{"formula": "BaCuGa₃", "sg": "I4mm", "xc": "PET-OMat-S (machine-learned potential)", "V/N [Å^3/atom]": 22}
{"formula": "KP₃Zn₄", "sg": "R3̄m", "measured": "volume 20.19 Å³/atom (200 K, diffraction)", "xc": "hybrid DFT (HSE06)", "V/N [Å^3/atom]": 20}
{"formula": "W2B3", "sg": "Imm2", "xc": "PET-MAD-S 1.6 (machine-learned potential)", "V/N [Å^3/atom]": 10}
{"formula": "AgIn₄Zr₅", "sg": "P4/mmm", "xc": "DFT (PBEsol)", "V/N [Å^3/atom]": 21}
{"formula": "AcO₆ScTe", "sg": "P312", "xc": "hybrid DFT (HSE06)", "V/N [Å^3/atom]": 15}
{"formula": "Mg₅Sc₄", "sg": "I4/mmm", "xc": "MACE-MPA-0 (machine-learned potential)", "V/N [Å^3/atom]": 24}
{"formula": "Fe₃Sb₂Ti₂", "sg": "R3m", "xc": "DFT (r2SCAN)", "V/N [Å^3/atom]": 15}
{"formula": "Ni₃Rh", "sg": "I4/mmm", "xc": "SevenNet-l3i5 (machine-learned potential)", "V/N [Å^3/atom]": 12}
{"formula": "CoRu₃Sc₄", "sg": "I4/mmm", "xc": "DFT (PBEsol)", "V/N [Å^3/atom]": 16}
{"formula": "CaCl₄S₂Sr₃", "sg": "Pm", "xc": "rVV10", "V/N [Å^3/atom]": 29}
{"formula": "S₅Se₅Sn₄Ti", "sg": "Cm", "xc": "rVV10", "V/N [Å^3/atom]": 25}
{"formula": "ordered PtS₁.₅Se₀.₅", "sg": "P2/m", "xc": "rVV10", "V/N [Å^3/atom]": 20}
{"formula": "Cs₆NbPo₈Ta", "sg": "P4̄3m", "xc": "MS0", "V/N [Å^3/atom]": 52}
{"formula": "Cu₄Ni₅Pd₃Sn₄", "sg": "Pmmm", "xc": "HSEsol+SOC", "V/N [Å^3/atom]": 14}
{"formula": "Ir₃Si₂Ta", "sg": "P4/mmm", "xc": "MACE-MPA-0 (machine-learned potential)", "V/N [Å^3/atom]": 14}
{"formula": "Co₃Ge₄HfPd₃", "sg": "Pm", "xc": "hybrid DFT (HSE06)", "V/N [Å^3/atom]": 14}